DFT results

At the HSE06 level, CdSbO3 (space group R3) shows a computed min. direct gap of 3.07 eV. At the HSE06 level, Ba8SrAu4TaO16 (space group P1) shows a computed min. direct gap of 1.62 eV. At the HSE06 level, Ga2V3O8 (space group Cmce) shows a computed min. direct gap of 1.04 eV and a computed band gap with SOC of 0.95 eV. At the r²SCAN+rVV10 level, Sr2La2O5 (space group Cmcm) shows a computed min. direct gap of 3.55 eV. According to HSE06, La3YO6 (space group Ia-3) has a computed min. direct gap of 4.78 eV and a computed band gap with SOC of 4.52 eV. At the r²SCAN level, AgHg2GaS4 (space group I-42m) shows a computed min. direct gap of 0.53 eV. According to HSE06, Ba4O3H2 (space group Cmce) has a computed min. direct gap of 4.03 eV. At the HSEsol level, NbWO5 (space group C2/c) shows a computed min. direct gap of 0.69 eV and a mass density of 7.13 g/cm3. At the HSE06 level, MgTeO4 (space group P2/c) shows a computed min. direct gap of 3.91 eV, a computed band gap with SOC of 3.80 eV, a mass density of 5.44 g/cm3 and a decomposition energy (negative if stable) of -50 meV per atom. At the HSE06+D3 level, Dy3Al5O12 garnet (remark: 4f levels left out) shows a computed min. direct gap of 6.26 eV and a computed band gap with SOC of 6.22 eV. According to HSE06, RbGdPdO3 (space group C2/m) has a computed min. direct gap of 2.70 eV and a computed band gap with SOC of 2.37 eV. At the HSE06 level, Mg8Hg3ReS12 (space group P1) shows a computed min. direct gap of 1.46 eV. According to HSE06, Au3F8 (space group P21/c) has a computed min. direct gap of 2.99 eV. According to HSE06, Li5SbO5 (space group C2/m) has a computed min. direct gap of 5.27 eV. At the HSE06+D3 level, KAg2SbS4 (space group I-42m) shows a computed min. direct gap of 2.15 eV, a computed band gap with SOC of 1.34 eV, a mass density of 4.38 g/cm3 and a decomposition energy (negative if stable) of 0 meV per atom. At the r²SCAN+U level, CrGe2O6 (space group P42/mnm) shows a computed min. direct gap of 0.82 eV. According to HSE06, AgHg2AlS4 (space group I-42m) has a computed min. direct gap of 1.58 eV, a computed band gap with SOC of 1.56 eV, a mass density of 5.84 g/cm3 and a decomposition energy (negative if stable) of 5 meV per atom. According to r²SCAN, Ag2In2SiS6 (space group Cc) has a computed min. direct gap of 1.45 eV. Experimentally, it has a band gap of 2.41 eV (monoclinic). At the HSE06 level, Ca3BN3 (space group P4/mmm) shows a computed min. direct gap of 1.36 eV. According to HSE06, Ruddlesden-Popper Sr3Fe2O6 has a computed min. direct gap of 3.60 eV, a mass density of 5.16 g/cm3 and a decomposition energy (negative if stable) of -14 meV per atom. At the r²SCAN+rVV10 level, CdTe shows a computed min. direct gap of 1.15 eV. As measured, CdTe (F-43m) has a band gap of 1.44 eV (β, 300 K). According to HSE06, Pb3Ti2O7 (space group I4/mmm) has a computed min. direct gap of 3.06 eV. At the HSE06 level, Sr3Al2O6 (space group R3) shows a computed min. direct gap of 5.15 eV. In experiments on Sr3Al2O6 (Pa-3), the band gap is 6.3 eV. According to HSE06, CdZnTe2 (space group I-42d) has a computed min. direct gap of 1.81 eV and a computed band gap with SOC of 1.51 eV. According to HSE06+D3, ZnInGaO4 (space group P21/m) has a computed min. direct gap of 3.31 eV, a computed band gap with SOC of 2.92 eV, a mass density of 6.49 g/cm3 and a decomposition energy (negative if stable) of 20 meV per atom. In the lab, ZnInGaO4 (R-3m) shows a band gap of 3.27 eV (powder, optical gap), a band gap of 3.5 eV (single crystal) and a density of 6.1 g/cm³ (single crystal, epitaxial film, X-ray reflectivity). At the HSE06 level, In4GeTe4 (space group I-4) shows a computed min. direct gap of 1.30 eV and a computed band gap with SOC of 1.03 eV. At the HSE06 level, CuPS (space group Pnma) shows a computed min. direct gap of 0.71 eV. According to HSE06, KBiO2 (space group C2/c) has a computed min. direct gap of 2.72 eV and a computed band gap with SOC of 2.69 eV. At the HSE06 level, Y4Te3Se4 (space group C2/m) shows a computed min. direct gap of 2.22 eV. At the HSE06 level, sphalerite-type CdSe shows a computed min. direct gap of 1.52 eV and a computed band gap with SOC of 1.39 eV. When CdSe (F-43m) is measured, the band gap is 1.7 eV (zincblende, 300 K). According to HSE06, In(SeO3)(OH) (space group P-1) has a computed min. direct gap of 5.13 eV, a computed band gap with SOC of 5.12 eV, a mass density of 4.63 g/cm3 and a decomposition energy (negative if stable) of -1 meV per atom. According to HSE06, CdBe2Te3 (space group Fdd2) has a computed min. direct gap of 2.69 eV.